Simulation summary

HgBe3S4 (Pm), at 4.5 GPa; GGA-PBEsol; unit-cell edge length a: 5.876 Å; b: 3.464 Å; unit cell dimension c: 6.218 Å; ρ: 4.670 g/cc; average nearest-neighbor distance ⟨dNN⟩: 2.110 Å; ⟨d⟩ from the Be site to its 4 NNs: 2.105 Å
TiRe (Cmmm); PBEsol+SOC; density of electronic states g(E) within roughly 0.2 eV on either side of the Fermi level: 0.944 states/eV per atom; avg. Fermi velocity vF: 4.554 10⁵ m/s
TaCu₅ (P6₃22); PET-MAD-S 1.6 (machine-learned potential); incompressibility: 162 GPa
Sn₂ScIn (Fm3̄m); PET-OMAD-S (machine-learned potential); atomic volume: 24.6 A^3/atom
Fe7CoPtNi5 (P4mm); WC (remark: doubtful: it includes the strain energy of another functional's geometry); ΔEf: -0.05 eV atom⁻¹
WAg (Pmma); PET-OMAD-S (machine-learned potential); atomic volume: 16.0 A^3/atom
NiAl₂B₆ (R3̄m); GGA-PBE; wavenumber of the lowest-lying optical phonon at the Brillouin zone centre (negative if imaginary): -98.34 cm⁻¹
ordered Ge₀.₂₅Si₀.₇₅ (P3m1), (0001) biaxial strain, ε = +1.2%; GGA-PBEsol (remark: doubtful: the gap is so narrow that the bands may be inverted); me*: 0.28 m₀
Co₃Cu₃Sn₂ (R3m); GGA-PBE; atomic volume: 13.8 A^3/atom
WCo₇ (P4/mmm); GGA-PBEsol; net magnetic moment μ: 1.01 μB/atom
Mn2SeTe (P3m1), on the lattice of Zn2SeTe; rev-vdW-DF2; calculated energy band gap: 0.00 eV; vs experimental value: Mn2SeTe (alloy, P63mc): band gap 2.7 eV (film, UV-visible optical transmission)
PbSnSTe (Amm2); MS2; hole conductivity effective mass (directional harmonic mean): 0.168 m₀
ordered ZnGa₀.₅Al₁.₅O₄ (Cm), uniaxially strained by -2% along [001]; SevenNet-l3i5 (machine-learned potential); strain energy Es: 1.931 meV atom⁻¹; uniaxial tensile stress (negative in compression): -3.015 GPa
HfSnS₂Se₂, ultrathin sheet, -1.5% in-plane uniaxial strain perpendicular to the shortest lattice vector; GGA-PBEsol; calculated energy band gap: 0.00 eV
D023 HfAl₃, (110) biaxial strain, ε = +3%; GGA-PBE; atomic volume: 18.1 A^3/atom
WMoS4, sheet, +0.5% biaxial strain in its plane; GGA-PBEsol; calculated energy band gap: 1.62 eV
Ti₂RuCu (P4mm); GGA-PBEsol; basal-plane resistivity scaling figure of merit (ρ0λ): 10.55 10⁻¹⁶ Ω m²; bulk resistivity × MFP, c direction: 8.534 10⁻¹⁶ Ω m²
ordered NaAg₄Te₁.₅Se₁.₅ (Pmm2); GGA-PBEsol; ΔEf: -0.20 eV atom⁻¹
SrCaZr2O6 (P4/mmm); rigid-ion Morse (force field); wavenumber of the lowest-lying optical phonon at the Brillouin zone centre (negative if imaginary): -84.70 cm⁻¹
PbGe5C2 (P3m1), at 1 GPa; rev-vdW-DF2; atomic volume: 18.6 A^3/atom
NaLaSn₂O₆ (Fm3̄m), P = 7.5 GPa; r²SCAN; unit-cell edge length a: 7.951 Å; ρ: 6.546 g/cc; average nearest-neighbor distance ⟨dNN⟩: 2.152 Å; shortest bond length from Sn to its first coordination sphere: 1.988 Å; d_max from Sn to its first coordination shell: 1.988 Å; relative volume change: -3.818 %
CsBa₂PI₂ (P6̄m2); DFT-LDA; C33: 49.53 GPa; C44: 16.36 GPa; ν (Hill average): 0.295; aggregate compressional wave velocity VP: 2.978 km/s; aggregate shear-wave velocity VS: 1.606 km/s; Debye temperature ΘD from the average sound velocity: 155.4 K
ZrS₂ (P3̄m1); GGA-PBEsol; calculated energy band gap: 0.58 eV; vs experimental value: band gap 1.68 eV (C6, indirect)
Ba2YPaO6 (Fm-3m), at 5 GPa; r²SCAN (remark: doubtful); hole conductivity effective mass (directional harmonic mean): 0.979 m₀
MgF₂ (Imma), C2/m before relaxation; GGA-PBE; wavenumber of the lowest-lying optical phonon at the Brillouin zone centre (negative if imaginary): 42.74 cm⁻¹; average electronic part of the relative permittivity: 1.588; vs experimental value: MgF2 (rutile, P42/mnm): electronic permittivity 1.91
L12 Pt₃Sn (Pm3̄m); r²SCAN; density of electronic states g(E) within roughly 0.2 eV on either side of the Fermi level: 0.277 states/eV per atom; avg. Fermi velocity vF: 3.223 10⁵ m/s
CdHg2Te3 (C2), +3% uniaxial strain along [100], other dimensions held; GGA-PBE (remark: without LO-TO splitting); highest Γ-point phonon frequency: 173 cm⁻¹
CoNi3Si8 (Pmmm); vdW-DF2; density of electronic states g(E) within roughly 0.4 eV on either side of the Fermi level: 0.192 states/eV per atom
O3-NaScO₂, (0001) biaxial strain, ε = -1.5%; GW (G0W0 from PBEsol); calculated energy band gap: 6.44 eV
YAl₃O₆ (C2/m); MACE-MPA-0 (machine-learned potential); isotropic shear modulus μ (Hill approximation): 75.98 GPa; Young's modulus E in the Hill approximation: 192.6 GPa; ν (Hill average): 0.267; aggregate compressional wave velocity VP: 7.946 km/s; aggregate shear-wave velocity VS: 4.479 km/s; Debye temperature ΘD from the average sound velocity: 654.3 K
SnPtS₄ (C2/m); optB88-vdW (remark: without LO-TO splitting); highest Γ-point phonon frequency: 326 cm⁻¹
BiSb₃S₆, ultrathin sheet; PBE0@PBE; calculated energy band gap: 2.07 eV